Experimentally, ZrB2 (P6/mmm) has a volume of 10.18 Å³/atom (diffraction). When AlB2-type ZrB2 is calculated with DFT (PBEsol), the V/N is 10.1 Å³ per atom.
Experimentally, Cu2O (Pn-3m) at ambient pressure has a volume of 12.96 Å³/atom (diffraction). We ran DFT (PBEsol) on cuprite Cu2O (at a pressure of 9 GPa) and found that its V/N is 11.9 Å³ per atom.
Measurements on InP (F-43m) at ambient pressure find a volume of 25.41 Å³/atom (diffraction). When wurtzite InP [P63mc] (at 1 GPa) is calculated with DFT (PBE), the V/N is 26.0 Å³ per atom.
We ran MACE-MPA-0 (machine-learned potential) on CaMg5SnGeO2 [Amm2, No. 38] and found that its V/N is 17.0 Å³ per atom.
Experiment gives ZrSi (Cmcm) a volume of 17.49 Å³/atom (diffraction). When beta-ZrSi [Cmcm] is calculated with MACE-MPA-0 (machine-learned potential), the V/N is 17.6 Å³ per atom.
Measurements on ZrO2 (P21/c) find a volume of 11.72 Å³/atom (diffraction). We ran PET-OMat-S (machine-learned potential) on rutile-type ZrO2 and found that its V/N is 13.1 Å³ per atom.
When AlN (P63mc) is measured, the volume is 10.43 Å³/atom (diffraction). When AlN [P63/mmc, No. 194] (starting model isostructural with NiAs) is calculated with PW91, the V/N is 8.6 Å³ per atom.
We ran DFT (PBEsol) on ordered RuGe0.5Si0.5 [P21/m, No. 11] and found that its V/N is 13.9 Å³ per atom.
When In2Al3As4Sb [R3m, No. 160] (under uniaxial strain of -0.8% in the [11-20] direction) is calculated with MACE-MPA-0 (machine-learned potential), the V/N is 26.8 Å³ per atom.
In experiments on LaAlO3 (Pm-3m), the volume is 11.08 Å³/atom (diffraction). We ran MACE-MPA-0+D3(BJ) (machine-learned potential) on LaAlO3 [Cmcm, No. 63] and found that its V/N is 14.8 Å³ per atom.
When Pd3HgCd3Sn [Pm, No. 6] (+2% biaxial strain parallel to (100)) is calculated with DFT (PBE), the V/N is 19.6 Å³ per atom.
We ran SevenNet-l3i5 (machine-learned potential) on GaAlNP [P3m1, No. 156] and found that its V/N is 15.4 Å³ per atom.
We ran DFT (PBEsol) on BiTiO3 [R3m] and found that its V/N is 12.3 Å³ per atom.
We ran optB88-vdW on CSi3 [Fmm2, No. 42] and found that its V/N is 16.1 Å³ per atom.
We ran DFT (PBEsol) on Ba2Zn3As2O2 [I4/mmm] (-1.5% biaxial strain in the (100) plane) and found that its V/N is 18.3 Å³ per atom.
We ran DFT (PBEsol) on MgScGaO4 [R3m, No. 160] (under uniaxial strain of -0.5% in the [0001] direction) and found that its V/N is 11.2 Å³ per atom.